Simulation summary

| crystal | symmetry | theory | remark | total magnetic moment per atom [μ_B/atom] | measured |
|---|---|---|---|---|---|
| intermetallic Er2MgNi2 | Cmmm | DFT-PBEsol | 4f moments left out | 0.0 | - |
| actinium aluminum nitride AcAlN2 | P3121 | r2SCAN+rVV10 | - | 0.0 | - |
| barium strontium hafnium oxide BaSrHf2O6 | I-42m | DFT-r2SCAN | - | 0.0 | - |
| CaCl4Ge | P2/c | vdW-DF-cx | - | 0.0 | - |
| barium uranate (BaUO4) | P21/c | r2SCAN+rVV10 | - | 0.0 | - |
| CuSb2Se4 | P-3m1 | DFT-PBE | - | 0.0 | - |
| Mo12Al3Si | Pmmm | DFT-r2SCAN | - | 0.0 | - |
| N3Te2Th3 | I4/mmm | r2SCAN+rVV10 | - | 0.0 | - |
| sodium palladium antimonide NaPdSb | F-43m | DFT-r2SCAN | - | 0.0 | - |
| Cu4HfS4 | P-42m | HSE06+D3 | - | 0.0 | - |
| Heusler Co2SnZr | - | DFT-r2SCAN | - | 0.5 | saturation moment per atom = 0.45 μB (polycrystal, SQUID magnetometry) |
| ZrMnFeSi2 | I-4m2 | DFT-r2SCAN | - | 1.0 | - |
| rubidium iridium germanide RbIrGe | P4/nmm | DFT-PBE | - | 0.0 | - |
| lithium lead fluoride LiPbF3 | Pm-3m | DFT-r2SCAN | - | 0.0 | - |
| suredaite (PbS3Sn) | - | r2SCAN+rVV10 | - | 0.0 | - |
| SSeTa | P3m1 | r2SCAN+D4 | - | 0.0 | - |